First-principles data

With r²SCAN, we obtain for face-centered cubic thorium an average volume per atom of 32.0 Å³ per atom. In the lab, Th (Fm-3m) shows a volume of 32.86 Å³/atom (diffraction). With r²SCAN, we obtain for indium(III) nitride (No. 194) a magnetic moment per atom of 0.00 μ_B/atom. Calculations on YTiSi (No. 129) with r²SCAN yield a density ρ of 4.41 g/cc, a decomposition energy ΔEd (compound minus competing phases) of -34 meV/atom, an E_coh per atom of 5.23 eV atom⁻¹ and a density of states at the Fermi level of 0.40 per eV per atom. Calculations on Bi3Te2S (No. 164) with r2SCAN+rVV10 yield a density ρ of 7.83 g/cc, a decomposition energy ΔEd (compound minus competing phases) of 53 meV/atom, an E_coh per atom of 2.85 eV atom⁻¹ and a density of states at the Fermi level of 0.03 per eV per atom. Experimentally, it has a density of 8.03 g/cm³ (sulphotsumoite, from X-ray cell).